compound; space group; system; method; cell volume per atom [Å3/atom]; lab value
Tl2Ga2S3Te; P3m1; at 1 GPa; rVV10; 27.2; -
BaCrNiAs2; I-4m2; -; optPBE-vdW; 21.2; -
Au2P2SeS3; P1, #1; -; r2SCAN+D3(BJ); 22.1; -
SnCu2BeSeS3; P1, #1; at 20 GPa; PET-MAD-S 1.6 (machine-learned potential); 16.0; -
Fe2CrCSn; P4/mmm, #123; -3% uniaxial strain along [001]; PET-OMat-S (machine-learned potential); 11.7; -
SrSbBiO6; P312, #149; -; optPBE-vdW; 15.8; -
Ga3Au2Ca; P6/mmm, #191; -; PBEsol; 18.8; -
FeTiO3; Amm2, #38; -; HSE06; 11.8; FeTiO3 (R-3): volume 10.53 Å³/atom (diffraction)
InLiNa2Br2Cl4; P1, #1; +0.8% uniaxial strain along [100]; r2SCAN; 26.6; -
CdPb2S3; Immm, #71; -; optB88-vdW; 24.8; -
Mo2IrSi3; P4/mmm; +2% biaxial strain in the (110) plane; HSE06; 13.6; -
PbCdF6; R-3, #148; -; r2SCAN; 15.6; -